## LaPdP (F-43m, cubic)
rSCAN results
electron effective mass: 0.52 electron masses

## Cs2GeCl6 (Fm-3m, cubic)
PBEsol results
volume: 29.6 Å³ per atom
expt.: volume = 29.56 Å³/atom (diffraction)

## Ag2CdGeS4 (I-4), +0.75% biaxial strain in the (001) plane
HSE06 results
strain normal to the (001) plane: -1.065 %

## K2SiCl6 (Fm-3m, cubic)
WC results
lowest optical phonon at the zone centre (negative if imaginary): 20.52 cm⁻¹

## Li3Ag (Cmmm, orthorhombic)
PBEsol results
phonon-limited resistivity at 300 K: 10.8 μΩ cm

## tialite (Al2TiO5), uniaxial strain ε = -2% along [001]
PBEsol results
volume: 10.1 Å³ per atom

## Bi2Te2O7 (C2/m, monoclinic)
PBEsol results
elastic Debye temperature: 230.9 K

## H5NBr2 (Imm2, orthorhombic), same cell size and shape as H5NCl2
HSE06+D3 results
remark: without LO-TO splitting
highest zone-center phonon: 3341 cm⁻¹